niobium pentoxide (Nb2O5) [C2/m], +3% uniaxial strain along [001] | MS-B86bl (remark: doubtful: it relaxed to a cell whose proportions differ from the given one's by over 8%) | cell volume per atom: 18.6 Å³ per atom; vs measured: unstrained Nb2O5 (C2/m): volume = 14.64 Å³/atom (diffraction)
TiFeCoSi [F-43m] | MACE-MPA-0 (machine-learned potential) | cell volume per atom: 11.4 Å³ per atom
AuGeAs2 [C2/m] | BLYP | cell volume per atom: 23.0 Å³ per atom
Li2TeI6 [P-31m] | MACE-MPA-0+D3(BJ) (machine-learned potential) | cell volume per atom: 34.7 Å³ per atom
Lu2Hf2O5Se2 [I4/mmm] | r2SCAN+D3(BJ) | cell volume per atom: 16.6 Å³ per atom
CsRbThPbS4 [P2/m] | MS0 | cell volume per atom: 31.3 Å³ per atom
Ta2W4Nb [R-3m] | DFT-PBEsol | cell volume per atom: 16.4 Å³ per atom
SrCaAg2P2 [P-3m1] | DFT-PBEsol | cell volume per atom: 21.3 Å³ per atom
Mg4HgSTe4 [R3m] | MACE-MPA-0 (machine-learned potential) | cell volume per atom: 32.7 Å³ per atom
Pt5Au [P4/mmm], at 5 GPa | PET-OMAD-S (machine-learned potential) | cell volume per atom: 15.0 Å³ per atom
HfPtPdCu [I-4m2] | DFT (r2SCAN) | cell volume per atom: 15.4 Å³ per atom
B2 VRu, +3% biaxial strain in the (110) plane | r2SCAN+D3(BJ)-ATM | cell volume per atom: 13.6 Å³ per atom; vs measured: unstrained VRu (Pm-3m): volume = 13.37 Å³/atom (diffraction)
CdZn3Se4 [P-4m2], -0.75% biaxial strain in the (110) plane | CHGNet 0.3.0 (machine-learned potential) | cell volume per atom: 25.0 Å³ per atom
K2AuBr2Cl2 [Cmmm], -1% biaxial strain in the (001) plane | PET-OMAD-S (machine-learned potential) | cell volume per atom: 30.0 Å³ per atom
K2P2SO5 [Imm2] | DFT-PBEsol (remark: doubtful) | cell volume per atom: 22.9 Å³ per atom
Ca2MgPd2 [Immm], +0.8% biaxial strain in the (001) plane | r2SCAN+D3(BJ)-ATM | cell volume per atom: 22.5 Å³ per atom
Sc2AsTe [P63/mmc], -1% biaxial strain in the (0001) plane | r2SCAN+D3(BJ)-ATM | cell volume per atom: 22.2 Å³ per atom
CsBrF2 [R-3m], -1.5% biaxial strain in the (0001) plane | AM05 | cell volume per atom: 24.4 Å³ per atom
MgAgInSe3 [Cm] | DFT-PBEsol | cell volume per atom: 26.9 Å³ per atom
CoPtCu [Imm2] | EAM (force field) | cell volume per atom: 12.1 Å³ per atom
TiAs2O6Cl2 [P-3] | rVV10 | cell volume per atom: 19.9 Å³ per atom
InTeS [Cmcm], at 1.5 GPa | TM | cell volume per atom: 25.1 Å³ per atom
zinc metatitanate (ZnTiO3) [P-1] | r2SCAN+D3(BJ) | cell volume per atom: 13.8 Å³ per atom
MgCu2GeSe3Te [Cm] | SevenNet-l3i5 (machine-learned potential) | cell volume per atom: 24.7 Å³ per atom
Zn2GaPN4 [I-4], +3% biaxial strain in the (001) plane | PBEsol+U | cell volume per atom: 10.4 Å³ per atom
Nb2Pd [Fmmm], +0.5% biaxial strain in the (100) plane | rev-vdW-DF2 | cell volume per atom: 16.8 Å³ per atom
wurtzite ZnS [P63mc], at 4 GPa | Stillinger-Weber (force field) | cell volume per atom: 19.0 Å³ per atom; vs measured: ZnS (P63mc) at ambient pressure: volume = 19.81 Å³/atom (diffraction)
dimolybdenum carbide (Mo2C) [Pnnm] | MACE-MPA-0 (machine-learned potential) | cell volume per atom: 12.3 Å³ per atom
HfTaNb7 [Cm] | r2SCAN+D3(BJ) | cell volume per atom: 18.1 Å³ per atom
Nb5Mo [P4/mmm] | DFT (LDA) | cell volume per atom: 16.8 Å³ per atom
β1-Cu3Al | DFT (r2SCAN) | cell volume per atom: 12.1 Å³ per atom
CaBe2As2 [P-3m1] | DFT (LDA) | cell volume per atom: 16.8 Å³ per atom